crystal & space group & case & theory & remark & result & expt. \\
\hline
WC-type NbN & - & biaxial ε$_{∥}$ = +0.75%, (11$\bar{2}$0) plane & GGA-PBE & - & min. optical phonon freq. at Γ (imag. as negative) 493.7 cm⁻¹ & - \\
orthorhombic YTaO$_{4}$ & Pmn2$_{1}$ & - & GGA-PBE & - & theoretical bandgap energy 4.5 eV & YTaO4 (phase not stated): optical gap 5.1 eV (undoped, absorption and luminescence spectra) \\
TaNbN2 & P-6m2 & +2% biaxial strain in the (0001) plane & GGA-PBE & - & lattice constant a 3.032 angstrom; c-axis length 5.534 angstrom; theoretical density 11.37 g cm⁻³; ⟨d$_{NN}$⟩ 2.230 angstrom; shortest center-to-vertex distance in the Ta coordination polyhedron 2.228 angstrom; longest center-to-vertex distance in the Ta coordination polyhedron 2.228 angstrom & - \\
monoclinic Li$_{2}$TaNbO$_{6}$ & C2/c & - & GGA-PBEsol & - & energy difference ΔE with respect to the C2 ordered configuration -0.184 meV atom⁻¹ & - \\
trigonal Ti$_{2}$Ta$_{3}$Nb$_{3}$C$_{4}$ & P3m1 & uniaxial strain ε = -1.5% along [0001] & optB88-vdW & - & volume 14 Å^3/atom & - \\
tetragonal ZrTiO$_{4}$ & I$\bar{4}$m2 & - & GW (G0W0@PBE) & - & theoretical E$_{g}$ (direct) 4.048 eV & ZrTiO4 (alloy, Pbcn): band gap 3.65 eV (diffuse reflectance at room temperature) \\
rhombohedral CaCN$_{2}$ & R$\bar{3}$m & biaxial ε$_{∥}$ = -0.5%, (0001) plane & GGA-PBEsol & - & low-frequency dielectric constant 8 & - \\
CrFeAs2 & P-3m1 & +1.5% biaxial strain in the (0001) plane & MACE-MPA-0 (machine-learned potential) & doubtful: it relaxed to a cell whose proportions differ from the given one's by over 8% & strain-induced change in total energy 1.022 meV atom⁻¹; average in-plane stress (tensile positive) 0.683 GPa & - \\